{"compound": "Sc₃TeS₂", "space_group": "P3̄m1, #164", "method": "TM", "calculated band gap [eV]": 0.00}
{"compound": "copper gallium oxide (CuGaO₂)", "space_group": "Pm, #6", "method": "HSE06 hybrid DFT", "net spin moment [μB per atom]": 0.00}
{"compound": "CrO2", "space_group": "R3m", "method": "PBEsol+DMFT", "highest long-lived on-site d-electron moment in the paramagnetic (PM) phase [μ_B]": 0.000, "maximum instantaneous local moment of a d shell [μ_B]": 1.758}
{"compound": "BeHg₂Zn₂S₅", "space_group": "C222₁, #20", "method": "HSE12s", "calculated band gap [eV]": 1.84}
{"compound": "Co₂Cu₃NiAl₆", "space_group": "Pm, #6", "system": "+4.5% [001] uniaxial strain, lateral dimensions fixed", "method": "r2SCAN meta-GGA", "electronic DOS in a window of about ±0.4 eV centered on the Fermi energy [states/eV per atom]": 0.375, "E(ε) − E(0) [meV/atom]": 20.89, "uniaxial stress (tension positive) [GPa]": 11.70}
{"compound": "CoPt₂Cu₂Al", "space_group": "Fmm2, #42", "system": "external pressure of 3 GPa", "method": "DFT (PBEsol)", "average volume per atom [Å^3/atom]": 13.1}
{"compound": "CdCu₇S₅Se₃", "space_group": "P3m1, #156", "method": "SevenNet-0 (machine-learned potential)", "bulk modulus K [GPa]": 72}
{"compound": "Au₃Li₄", "space_group": "Immm, #71", "method": "r2SCAN meta-GGA", "density [g/cm3]": 9.882, "average nearest-neighbor distance ⟨dNN⟩ [Å]": 2.689, "unit-cell edge length a [Å]": 2.805, "lattice constant b [Å]": 3.692, "c [Å]": 20.08, "mean bond length between the Li site and its 12 nearest neighbours [Å]": 2.760}
{"compound": "xenon (Xe)", "space_group": "P6₃/mmc, #194", "system": "external pressure of 2 GPa", "method": "r2SCAN+D3(BJ)", "average volume per atom [Å^3/atom]": 46.9}
{"compound": "Li₇TaO₆", "space_group": "R3, #146", "method": "SCAN", "median optical transition energy E_med [eV]": 9.648}
{"compound": "Ni5Co2Ag4", "space_group": "Cm", "method": "MACE-MPA-0 (machine-learned potential)", "enthalpy of formation [eV atom⁻¹]": 0.27}
{"compound": "Ca₂MgTl₄Al₂", "space_group": "P1, #1", "method": "DFT (PBEsol)", "average volume per atom [Å^3/atom]": 24.7}
{"compound": "Hf₄BP₃", "space_group": "Pm3̄m, #221", "system": "external pressure of 4.5 GPa", "method": "DFT (PBEsol)", "electronic DOS in a window of about ±0.2 eV centered on the Fermi energy [states/eV per atom]": 0.350}
{"compound": "hexagonal close-packed nickel", "method": "MACE-MPA-0 (machine-learned potential)", "softest optical mode frequency at q = 0 (negative if unstable) [1/cm]": 135.1}
{"compound": "Ti₃Mo₂Al", "space_group": "P4/mmm, #123", "system": "external pressure of 4 GPa", "method": "HSE06 hybrid DFT", "electronic DOS in a window of about ±0.2 eV centered on the Fermi energy [states/eV per atom]": 0.664}
{"compound": "BeCu2GeTe4", "space_group": "I-4", "method": "HSE06 hybrid DFT", "calculated band gap [eV]": 0.81}
{"compound": "Cd₃HgS₄", "space_group": "Pmm2, #25", "method": "DFT-LDA", "remark": "doubtful: it includes the strain energy of another functional's geometry", "enthalpy of formation [eV atom⁻¹]": -0.65}
{"compound": "thiourea phase V (CH₄N₂S)", "system": "external pressure of 2 GPa", "method": "vdW-DF", "remark": "doubtful", "hole conductivity effective mass (directional harmonic mean) [m₀]": 1.166}
{"compound": "Zn2PN3", "space_group": "Cmce", "method": "HSE06 hybrid DFT", "calculated band gap [eV]": 2.95, "measured": "Zn2PN3 (Cmc21): band gap = 3.8 eV (powder, 295 K, diffuse reflectance)"}
{"compound": "C₇H₅NO₅", "space_group": "P1̄, #2", "method": "PET-OMat-S+D3(BJ) (machine-learned potential)", "average volume per atom [Å^3/atom]": 9.8, "measured": "volume = 10.21 Å³/atom (298 K, diffraction)"}
{"compound": "Mg3S2Te", "space_group": "P63mc", "method": "AM05", "enthalpy of formation [eV atom⁻¹]": -1.13}
{"compound": "Cs4Ca2Cl4IBr3", "space_group": "Amm2", "system": "-0.5% uniaxial strain along [010]", "method": "RS-DDH", "calculated smallest valence-to-conduction band gap at the same k-point [eV]": 6.877}
{"compound": "CdZnSSe", "space_group": "R3m", "method": "DFT-LDA", "softest optical mode frequency at q = 0 (negative if unstable) [1/cm]": 48.21}
{"compound": "BaCaMnO4", "space_group": "I4mm", "system": "+1% uniaxial strain along [001]", "method": "HSE06 hybrid DFT", "calculated band gap [eV]": 2.16}